{"compound": "GaAl2B3N6", "space_group": "P3m1", "system": "+3% shear strain between [11-20] and [1-100]", "method": "AM05", "hole mass (harmonic mean over directions) [m_e]": 0.722}
{"compound": "Sn₃N₄", "space_group": "No. 220", "method": "DFT-PBE", "density [g/cm³]": 6.392, "mean distance to the nearest neighbour [Å]": 2.076, "lattice constant a [Å]": 7.538, "shortest distance from Sn to another atom [Å]": 2.076, "measured": "Sn3N4 (γ, spinel, Fd-3m): density = 7.42 g/cm³"}
{"compound": "Si₂CGe", "space_group": "No. 122", "method": "PET-OMat-S (machine-learned potential)", "remark": "without LO-TO splitting", "top optical phonon [cm⁻¹]": 683}
{"compound": "NaCoBiO₄", "space_group": "No. 95", "method": "PBE+U", "volume [Å³ per atom]": 13.5}
{"compound": "AgPbAs", "space_group": "P42/mmc", "system": "at 1.5 GPa", "method": "SevenNet-l3i5 (machine-learned potential)", "lowest optical phonon at the zone centre (negative if imaginary) [cm⁻¹]": -49.32}
{"compound": "delafossite CuAlO₂", "space_group": "No. 166", "method": "DFT-PBE", "volume [Å³ per atom]": 10.3, "measured": "volume = 10.04 Å³/atom (diffraction)"}
{"compound": "ordered Si₀.₅Ge₀.₅", "space_group": "No. 119", "system": "under biaxial strain of -2.4% in the (001) plane", "method": "PET-OMAD-S (machine-learned potential)", "remark": "without LO-TO splitting", "top optical phonon [cm⁻¹]": 481, "measured": "Si0.5Ge0.5 (diamond-type random alloy, Fd-3m): highest zone-centre phonon = 490 cm⁻¹ (film, 300 K, Raman scattering)"}
{"compound": "GeSi₂O₆", "space_group": "No. 5", "system": "-3% strain applied along the [100] axis", "method": "DFT-PBEsol", "mean electron mass [electron masses]": 0.53}